1. Cs2NiO2 (space group I4/mmm): DFT-PBEsol volume per atom 25.4 Å^3/atom
2. NiPdCo (space group I4mm, no. 107): EAM (force field) volume per atom 12.5 Å^3/atom
3. ZnMgO₂ (space group P4/mmm, no. 123): SevenNet-0 (machine-learned potential) volume per atom 9.9 Å^3/atom
4. tetragonal GaAgS₂: PET-MAD-S 1.6 (machine-learned potential) volume per atom 21.5 Å^3/atom [lab value: volume 21.15 Å³/atom (diffraction)]
5. InCuS₂ (space group P3m1, no. 156): PET-OMat-S (machine-learned potential) volume per atom 21.8 Å^3/atom [lab value: InCuS2 (I-42d): volume 21.20 Å³/atom (diffraction)]
6. Hf3SnSi2Ge2O16 (space group Pmm2): DFT-PBE volume per atom 10.9 Å^3/atom
7. InAlN₂ (space group P4/mmm, no. 123): PET-MAD-S 1.6 (machine-learned potential) volume per atom 10.6 Å^3/atom
8. ZnGaInO₄ (space group Imma, no. 74): PBE+U volume per atom 12.0 Å^3/atom